Computed values

Crystal & Symmetry & Case & Functional & Remark & Highest optical phonon frequency at Γ [cm-1] & measured \\
\hline
B2NP & R3m & -1.6% biaxial strain in the (0001) plane & PET-OMAD-S (machine-learned potential) & without LO-TO splitting & 1000 & - \\
AuLi$_{4}$ & R$\bar{3}$m & - & PET-OMAD-S (machine-learned potential) & without LO-TO splitting & 361 & - \\
W2Ru & P-3m1 & - & DFT (PBE) & without LO-TO splitting & 176 & - \\
Hg$_{3}$P$_{2}$ & Pn$\bar{3}$m & - & DFT (PBEsol) & without LO-TO splitting & 223 & - \\
Ge$_{3}$Bi$_{2}$Se$_{3}$Te$_{3}$ & C2/m & - & SevenNet-l3i5 (machine-learned potential) & without LO-TO splitting & 139 & - \\
zinc-blende AlSb & - & - & DFT (PBE) & without LO-TO splitting & 305 & highest zone-centre phonon 319 cm⁻¹ (infrared reststrahlen reflectivity) \\
NbNO5 & P4/nmm & - & DFT (PBEsol) & without LO-TO splitting & 1032 & - \\
hcp Cu & P63/mmc & - & GFN1-xTB (tight binding) & without LO-TO splitting & 145 & - \\
GaTa & Cmmm & - & DFT (PBE) & without LO-TO splitting & 227 & - \\
GaB$_{3}$N$_{2}$P$_{2}$ & Pmm2 & - & MACE-MPA-0+D3(BJ) (machine-learned potential) & without LO-TO splitting & 1255 & - \\
HfTiSiGeO8 & Imm2 & - & SevenNet-0 (machine-learned potential) & without LO-TO splitting & 820 & - \\
ZnCu$_{2}$ & I4/mmm & - & PET-MAD-S 1.6 (machine-learned potential) & without LO-TO splitting & 201 & - \\
BaZrO$_{3}$ & I4/mcm & - & DFT (PBEsol) & without LO-TO splitting & 790 & BaZrO3 (cubic perovskite, Pm-3m): highest zone-centre phonon 516 cm⁻¹ (single crystal, infrared reflectivity with Kramers-Kronig analysis) \\
In$_{2}$Ga$_{3}$P$_{5}$ & C2 & - & GFN1-xTB (tight binding) & without LO-TO splitting & 354 & - \\
B2 RuHf & Pm$\bar{3}$m & - & rev-vdW-DF2 & without LO-TO splitting & 161 & - \\
NbMo & Pm$\bar{3}$m & - & DFT (PBEsol) & without LO-TO splitting & 258 & - \\